Simulation summary

At the MS-B86bl level, MnCu5 (space group Cmmm) (remark: doubtful: it includes the strain energy of another functional's geometry) shows a heat of formation of 0.00 eV atom⁻¹.
According to r2SCAN meta-GGA, Cd6S5Se (space group C222) has a heat of formation of -0.81 eV atom⁻¹.
According to r2SCAN meta-GGA, Ga3BNAs3 (space group Pmm2) has a heat of formation of -0.15 eV atom⁻¹.
At the DFT-LDA level, LiKAl2S4 (space group I-4) (remark: doubtful: it includes the strain energy of another functional's geometry) shows a heat of formation of -1.32 eV atom⁻¹.
According to r2SCAN meta-GGA, TaVGe (space group Fmmm) has a heat of formation of -0.21 eV atom⁻¹.
According to WC, lutetium orthoniobate (space group P2/c) (remark: doubtful: it includes the strain energy of another functional's geometry) has a heat of formation of -3.37 eV atom⁻¹.
At the HSE06 hybrid DFT level, geikielite (magnesium metatitanate) shows a heat of formation of -3.10 eV atom⁻¹. Measurements on it find a formation enthalpy of -1570 kJ/mol (298 K, Kubaschewski's thermochemical tables).
At the GGA-PBEsol level, InAsO4 (space group I41/a) shows a heat of formation of -1.45 eV atom⁻¹. As measured, InAsO4 (phase not stated) has a formation enthalpy of -233.8 kcal/mol (298 K).
According to PET-OMat-S (machine-learned potential), TaWRu4Rh2 (space group P4/mmm) has a heat of formation of -0.23 eV atom⁻¹.
At the SG4 level, CaRh2GaGe (space group I4mm) shows a heat of formation of -0.76 eV atom⁻¹.
At the TM level, stannite-type CuZn2InS4 shows a heat of formation of -0.62 eV atom⁻¹.
At the rVV10 level, ZrSnPtS6 (space group P3m1) shows a heat of formation of -0.88 eV atom⁻¹.